Simulation summary

La2TaPt4Si3 (lanthanum tantalum platinum silicide) (space group P-4m2, tetragonal)
functional: PBEsol
density of states within about 0.2 eV of the Fermi level: 0.606 states/eV per atom
shear modulus (Hill average): 51.18 GPa
Young's modulus (Hill average): 138.8 GPa
elastic constant C11: 240.0 GPa
elastic constant C12: 91.27 GPa
elastic constant C13: 143.5 GPa

Ag3AsSe3 (space group R3c, rhombohedral)
functional: r2SCAN
calculated smallest direct gap: 1.435 eV

CeGd2In3 intermetallic (space group P4/mmm, tetragonal)
functional: LDA
density of states within about 0.2 eV of the Fermi level: 1.826 states/eV per atom
spin polarisation near the Fermi level: 27.20 %
largest spin moment on one atom: 7.080 μB

CuCoSe2 (copper cobalt selenide) (space group P-4m2, tetragonal), constrained to the MnCoSe2 lattice
functional: r2SCAN+rVV10
remark: doubtful: it relaxed to a cell whose proportions differ from the given one's by over 8%
bulk modulus: 14 GPa

ZnAl2HfN4 (zinc aluminum hafnium nitride) (space group I-42m, tetragonal)
functional: PBEsol
static permittivity: 10

C12H28NiP2Se4 (space group P21/c, monoclinic), under 3 GPa pressure
functional: optB88-vdW
calculated smallest direct gap: 1.033 eV

C6H12AgN2O8 (space group P-1, triclinic), under 4 GPa pressure
functional: r2SCAN+D3(BJ)
volume: 8 Å³/atom

Ta2Ni2AlIn intermetallic (space group P-4m2, tetragonal)
functional: LDA
lowest optical phonon at the zone centre (negative if imaginary): 97.62 cm⁻¹

ZrNbCr2Ge2 (zirconium niobium chromium germanide) (space group P4mm, tetragonal)
functional: r2SCAN
net moment: 0.3 μB/atom

Sr2AuCuP2 (strontium gold copper phosphide) (space group P-6m2, hexagonal)
functional: PBEsol
volume: 21 Å³/atom

MoAlO2 (space group R-3m), at 4 GPa
functional: HSE06
density of states within about 0.2 eV of the Fermi level: 0.179 states/eV per atom
mean Fermi velocity: 8.861 10⁵ m/s

LiAl2NbO6 (lithium aluminum niobium oxide) (space group R3, rhombohedral)
functional: MACE-MPA-0 (machine-learned potential)
lowest optical phonon at the zone centre (negative if imaginary): 202.7 cm⁻¹

RbKBrI (space group P4/mmm), -0.8% biaxial strain in the (110) plane
functional: LDA
energy relative to the unstrained cell: 0.726 meV/atom
mean in-plane stress, positive in tension: -0.381 GPa

Ca3FeRuO8 (space group R3m)
functional: r2SCAN
net moment: 0.4 μB/atom

MgCrCo2B4 (magnesium chromium cobalt boride) (space group Pmmm, orthorhombic)
functional: HISS
volume: 9 Å³/atom

FeRh4AgGa2 intermetallic (space group P4/mmm, tetragonal)
functional: PBEsol+SOC
density of states within about 0.2 eV of the Fermi level: 0.500 states/eV per atom
largest spin moment on one atom: 3.142 μB
largest orbital moment on one atom, in size: 0.064 μB

CrSn2O6 (space group P42/mnm)
functional: v2-sregTM
onset of strong absorption (10 per μm): 1.646 eV
reflectance at 589 nm: 17.32 %
refractive index at 589 nm: 2.284
extinction coefficient at 589 nm: 0.514
refractive index at 193 nm: 1.872
extinction coefficient at 193 nm: 1.262

HfRu4Ge3 (space group Pmmm)
functional: PET-MAD-S 1.6 (machine-learned potential)
energy of formation: -0.4 eV/atom

CCl3F3Ge (space group C2/m), +3% uniaxial strain along [100], other dimensions held
functional: G0W0+BSE
binding energy of the lowest direct exciton: 2.949 eV
refractive index at 589 nm with excitons: 1.522

Pt
functional: WC
volume: 15 Å³/atom
expt.: volume = 15.09 Å³/atom (diffraction)

Hf2NbS3Te3 (space group P3m1, trigonal), -3% isotropic strain within the (0001) plane
functional: HSE06+D3(BJ)
calculated band gap: 0.0 eV

Sn2GeSe6, nanosheet, in-plane ε_xx = ε_yy = -0.5%
functional: r2SCAN
electron affinity: 5.5 eV

ordered HgSe0.5Te0.5 (space group P-4m2, tetragonal)
functional: r2SCAN
energy relative to the I-42m order: 4.117 meV/atom

C8O4Se2 (space group Pca21, orthorhombic)
functional: LDA
hole mass (harmonic mean over directions): 1.801 m_e

wolframite-type MnMoO4, -1.5% isotropic strain within the (001) plane
functional: HSE06
net moment: 0.8 μB/atom

ZnMg2S3 (zinc magnesium sulfide) (space group P3m1, trigonal)
functional: PBE0
calculated band gap: 4.4 eV

CoPd5 (space group R32), at 6 GPa
functional: PBEsol
net moment: 0.6 μB/atom

Cu2Ag intermetallic (space group P63/mmc, hexagonal)
functional: EAM (force field)
volume: 14 Å³/atom

Ba2SbGeAs (space group P21/m, monoclinic)
functional: LDA
calculated band gap: 0.0 eV

InAl4P4As (space group Imm2, orthorhombic)
functional: SOGGA11
remark: without LO-TO splitting
top optical phonon: 447 cm-1

CaLaZn (space group I4mm), +1.6% uniaxial strain along [100]
functional: vdW-DF-C09
density of states within about 0.2 eV of the Fermi level: 0.797 states/eV per atom
mean Fermi velocity: 3.057 10⁵ m/s
energy relative to the unstrained cell: 1.345 meV/atom
uniaxial stress, positive in tension: 0.750 GPa

ZrCoAs (zirconium cobalt arsenide) (space group P4/nmm, tetragonal)
functional: PET-OMat-S (machine-learned potential)
remark: without LO-TO splitting
top optical phonon: 262 cm-1